Calculated properties

- vacancy-ordered double perovskite Cs<sub>2</sub>TeBr<sub>6</sub>: HSE06+D3 a 10.792 angstrom [measured: a = 10.873 Å (diffraction)]